According to LAK, Ga₂InN₆Sc₃ (C2/c) (remark: doubtful: it includes the strain energy of another functional's geometry) has an E − E(C2 ordering) of -5.539 meV atom⁻¹. At the SevenNet-l3i5 (machine-learned potential) level, O₆Pb₂TiV (P4/mmm) shows a lowest zone-center optical phonon frequency (negative if imaginary) of -189.8 cm⁻¹. At the r2SCANh level, Cu2Sc2S3Se (C2) (at 1.5 GPa) shows a calculated bandgap energy of 1.96 eV. According to RPBE, Hf2NbN2 (R3m) (on the lattice of Hf2ZrN2) (remark: doubtful: the average over energy may be far from the value at the Fermi level itself, and can even change the other way) has an electronic density of states near the Fermi level (within about 0.2 eV) of 0.396 states/eV per atom. According to revPBE+D3, In2S3 (R-3c) (+2.4% biaxial strain in the (0001) plane) has a strain energy of 10.41 meV atom⁻¹ and an average in-plane stress (σ_xx + σ_yy)/2 (tensile > 0) of 3.109 GPa. According to GGA-PBE, NbS₂Se₂W (P3m1) has an electronic density of states near the Fermi level (within about 0.2 eV) of 0.460 states/eV per atom. According to GGA-PBEsol, Cd₃Mg₂S₄Se (R3m) has a calculated bandgap energy of 1.68 eV. According to r²SCAN, AlNb₂O₈Sc (C222) (+3.6% (010) biaxial strain, out-of-plane dimension fixed) has a calculated E_g (direct) of 2.322 eV. At the GGA-PBEsol level, B₂La (P6/mmm) ((112̄0) biaxial strain, ε = +1.5%) (remark: doubtful) shows a strain energy of 5.224 meV atom⁻¹. At the HSE06@PBE level, CdO₆Sn₂Zn (R3) shows a calculated E_g (direct) of 2.717 eV. At the mBJ level, defect chalcopyrite cadmium gallium selenide ((001) biaxial strain, ε = +1.5%) shows an electron effective mass m* of 0.22 mₑ. Measurements on unstrained CdGa2Se4 (I-4) find an electron mass of 0.14 m_e (single crystal, 13 K, analysis of measured exciton spectra). At the PBE+U level, K₂NiO₆Si₂ (Fdd2) shows a calculated lowest unoccupied minus highest occupied band energy on the Brillouin-zone sampling grid (can exceed the band gap, 0 if smaller than 0.1 eV) of 3.93 eV. At the vdW-DF2 level, trigonal tellurium ((0001) biaxial strain, ε = -1.5%) (remark: doubtful: it relaxed to a cell whose proportions differ from the given one's by over 8%) shows a strain energy of 1.650 meV atom⁻¹ and an average in-plane stress (σ_xx + σ_yy)/2 (tensile > 0) of -0.335 GPa. At the GGA-PBEsol level, LaNiZn2 (Cmmm) shows a unit-cell parameter a of 4.145 Å, a cell length b of 18.19 Å, a lattice constant c of 3.975 Å, a crystal density of 7.277 g/cm³, a mean NN distance of 2.606 Å and a shortest La–neighbor distance in the first coordination shell of 3.098 Å. At the LAK level, NbO₈Ta₂V (Cmm2) shows an electronic density of states near the Fermi level (within about 0.4 eV) of 0.186 states/eV per atom, a spin polarization near E_F of 48.48 % and a largest local spin magnetic moment μ_spin of 2.277 μB. According to PET-OMat-S (machine-learned potential), ZnCdSi2O6 (Cm) (+1.5% biaxial strain in the (010) plane) has a strain energy of 4.943 meV atom⁻¹ and an average in-plane stress (σ_xx + σ_yy)/2 (tensile > 0) of 5.149 GPa. At the GGA-PBEsol level, Ga₂LaNi (Cmmm) (external pressure of 9 GPa) shows an atomic volume of 17.7 Å³ per atom. According to GGA-PBE, V6CoNi6 (R-3m) has a unit-cell parameter a of 4.654 Å and a lattice constant c of 24.92 Å. According to GGA-PBEsol, TaNbAsP (Cm) has a calculated bandgap energy of 0.00 eV. At the PET-OMAD-S (machine-learned potential) level, AsCdClZn (P6̄m2) shows a formation enthalpy of -0.24 eV atom⁻¹. According to HSE06@PBE, O₅SbTa (I4mm) (external pressure of 4.5 GPa) has a calculated E_g (direct) of 3.889 eV. At the MACE-MPA-0+D3(BJ) (machine-learned potential) level, LaYAl2O6 (P-3m1) shows an elastic modulus C44 of 117.4 GPa, a ν_VRH of 0.352, a longitudinal sound velocity v_l (polycrystalline) of 6.672 km/s, a shear sound speed (polycrystalline) of 3.191 km/s and a Debye temperature Θ_D from the average sound velocity of 459.0 K. According to HSE06@PBE, antifluorite potassium telluride (strained +5.4% in shear between [001] and [110]) has a calculated E_g (direct) of 2.787 eV. At the GGA-PBE level, Pb₂SSe (P4/mmm) shows an atomic volume of 28.5 Å³ per atom. At the GGA-PBEsol level, AlCoCuTi (P4mm) (under uniaxial strain of -0.5% in the [100] direction) shows a lattice constant c of 6.442 Å, a crystal density of 6.484 g/cm³, a mean NN distance of 2.493 Å, a shortest Cu–neighbor distance in the first coordination shell of 2.530 Å, a distance from Cu to its farthest first-shell neighbor of 3.048 Å and an average lateral strain of 0.167 %. According to DFT-LDA, Al₃As₅In₃P (P3m1) ((0001) biaxial strain, ε = -1.5%) has an electron effective mass m* of 0.06 mₑ. According to r²SCAN, GaIn₃P₄ (Pmmm) (remark: doubtful: it includes the strain energy of another functional's geometry) has a formation enthalpy of 0.24 eV atom⁻¹. According to optB88-vdW, AsNb₂P₃Ta₂ (Cm) (remark: doubtful: it includes the strain energy of another functional's geometry) has a formation enthalpy of -0.85 eV atom⁻¹. At the GGA-PBE level, NiPtSi₄Zr₂ (Pm) ((001) biaxial strain, ε = -1%) shows an atomic volume of 15.1 Å³ per atom. According to r2SCAN+D3(BJ), AlAs₄BGa₂ (P3m1) (-4.5% [11̄00] uniaxial strain, lateral dimensions fixed) has a calculated bandgap energy of 0.23 eV. According to GGA-PBEsol, zinc germanium nitride (R3m) has a unit-cell parameter a of 3.186 Å, a lattice constant c of 15.76 Å, a crystal density of 5.968 g/cm³ and a mean NN distance of 1.880 Å. At the HSEsol level, a freestanding sheet of NbS₄V (uniaxial strain of +2% parallel to the shortest primitive vector) shows a magnetization M of 0.33 μB/atom.